First-principles data

When the (100) surface of V5Ru2Fe (space group I4/mmm, no. 139) (4.1 Å thick) is calculated with HISS (remark: doubtful: it includes the strain energy of another functional's geometry), the surface energy is 3.2 J/m2.
When the (100) surface of ZrS2 (space group P21/m, no. 11) (4.8 Å thick) is calculated with PBEsol, the ionization energy is 5.9 eV. In experiments on ZrS2 (P-3m1), the ionisation energy is 6.9 eV (single crystal, (001) face, photoemission threshold).